Calculated properties

We ran rVV10+SOC on hexagonal HfMoSe2Te2 (P-6m2, No. 187) and found that its electronic density of states near the Fermi level (within about 0.2 eV) is 0.429 states/eV per atom. We ran DFT (r2SCAN) on moganite (SiO2) and found that its computed band gap is 6.59 eV. In the lab, SiO2 (amorphous, fused silica) shows a band gap of 9.0 eV (298 K). We ran r2SCANh on cubic Ga4N3P (P-43m, No. 215) and found that its computed band gap is 0.69 eV. We ran r2SCAN+D3(BJ)-ATM on monoclinic ZnN6 (P2_1/c, No. 14) (+1% biaxial strain in the (001) plane) and found that its V/N is 13.7 Å³ per atom. We ran r2SCAN+D3(BJ) on TiPt2S3Se3 (Cm) (-2.25% biaxial strain in the (001) plane) and found that its lowest ω_opt(Γ) (< 0 if imaginary) is -62.62 1/cm. We ran DFT (r2SCAN) on rhombohedral CaGeO3 (R-3, No. 148) and found that its ΔHf is -2.45 eV atom⁻¹. Measurements on CaGeO3 (triclinic, P-1) find a formation enthalpy of -1285.3 kJ/mol (298 K). We ran DFT (r2SCAN) on orthorhombic InAsO4 (Cmmm, No. 65) and found that its V/N is 11.0 Å³ per atom. We ran DFT (PBEsol) on HfVInN (P-3m1) (on the lattice of HfTiInN) and found that its electronic density of states near the Fermi level (within about 0.2 eV) is 0.556 states/eV per atom. We ran MACE-MPA-0+D3(BJ) (machine-learned potential) on monoclinic ScSBr (C2/m, No. 12) and found that its ΔHf is -1.92 eV atom⁻¹. When tetragonal YZrIn (I4mm, No. 107) is calculated with DFT (r2SCAN), the phonon-limited in-plane resistivity ρab at room temperature is 36.81 micro-ohm cm, the phonon-induced electrical resistivity in the c direction at room temperature is 78.90 micro-ohm cm, the e-ph coupling constant is 0.469 and the mean free path le of conduction electrons at room temperature is 3.999 nm. When orthorhombic TaPtSi (Pnma, No. 62) is calculated with DFT (r2SCAN), the ΔHf is -0.75 eV atom⁻¹. When trigonal Ga3Al2BAs6 (P3m1, No. 156) (+0.8% biaxial strain in the (0001) plane) is calculated with hybrid DFT (HSE06), the computed band gap is 0.63 eV. We ran PET-OMat-S (machine-learned potential) on half-Heusler ZrPdGe (F-43m) and found that its lowest ω_opt(Γ) (< 0 if imaginary) is 176.6 1/cm. When cubic LiTiIrSn (F-43m, No. 216) (on the lattice of LiHfIrSn) is calculated with DFT (PBEsol), the lowest ω_opt(Γ) (< 0 if imaginary) is 144.4 1/cm, the average electronic part of the relative permittivity is 20.70, the mean long-wavelength refractive index is 4.550 and the optical birefringence (extraordinary minus ordinary) is 0.000. We ran hybrid DFT (HSE06) on orthorhombic ordered Mg0.25Hg0.75S0.5Te0.5 (Amm2, No. 38) and found that its computed band gap is 0.52 eV. When AgAl3As2Te2 (P-4m2) is calculated with PET-MAD-S 1.6 (machine-learned potential), the V/N is 26.6 Å³ per atom. We ran DFT (r2SCAN) on Na2Li2ZrO4 (C2/m) and found that its conduction-band effective mass is 0.65 m0. When tetragonal Sc2HfCu (P4/mmm, No. 123) (-0.5% uniaxial strain along [001]) is calculated with MACE-MPA-0 (machine-learned potential) (remark: without LO-TO splitting), the highest optical phonon frequency at Γ is 174 1/cm. We ran PET-MAD-S 1.6 (machine-learned potential) on ε-Au3In (-3% uniaxial strain along [001], other dimensions held) (remark: without LO-TO splitting) and found that its highest optical phonon frequency at Γ is 149 1/cm. We ran DFT (r2SCAN) on ZrScInAl (I4/mmm) and found that its cell parameter a is 4.374 angstrom, its c-axis length is 17.23 angstrom, its density is 5.601 g/cc and its mean nearest-neighbor separation is 2.995 angstrom. We ran optB88-vdW on tetragonal Mo2RuAg (P4mm, No. 99) (remark: doubtful: it includes the strain energy of another functional's geometry) and found that its ΔHf is 0.39 eV atom⁻¹. We ran DFT (r2SCAN) on orthorhombic HfMoGe (Pnma, No. 62) (+3% biaxial strain in the (100) plane) and found that its lowest ω_opt(Γ) (< 0 if imaginary) is 77.00 1/cm. We ran DFT (r2SCAN) on rhombohedral PbHfO3 (R3m, No. 160) and found that its V/N is 14.2 Å³ per atom. Experiment gives PbHfO3 (Pbam) a volume of 13.97 Å³/atom (diffraction). We ran DFT-LDA on tetragonal BiGaO2S (P4mm, No. 99) and found that its conduction-band effective mass is 0.30 m0. We ran PET-OMat-S (machine-learned potential) on tetragonal Hf5Co (P4/mmm, No. 123) and found that its ΔHf is -0.09 eV atom⁻¹. We ran DFT (r2SCAN) on tetragonal Ta3WMo2 (P4/mmm, No. 123) (remark: without LO-TO splitting) and found that its highest optical phonon frequency at Γ is 231 1/cm. When 4H-Ge (P63/mmc) (+1.2% biaxial strain in the (11-20) plane) is calculated with DFT (r2SCAN), the lowest ω_opt(Γ) (< 0 if imaginary) is 52.14 1/cm. When cubic PtAlGe (F-43m, No. 216) is calculated with PET-MAD-S 1.6 (machine-learned potential), the V/N is 17.3 Å³ per atom. We ran DFT (r2SCAN) on Sn2Ge5Si (P3m1) (+3% uniaxial strain along [0001]) and found that its V/N is 26.0 Å³ per atom. We ran DFT (PBEsol) on trigonal ordered Mg0.5Zn0.5Se (P3m1, No. 156) and found that its compression modulus is 55 GPa. When rhombohedral In7PAs5Sb (R3m, No. 160) is calculated with hybrid DFT (HSE06), the computed band gap is 0.00 eV. When monoclinic Sc3BiSe4Te2 (Cm, No. 8) is calculated with vdW-DF2, the conduction-band effective mass is 0.87 m0.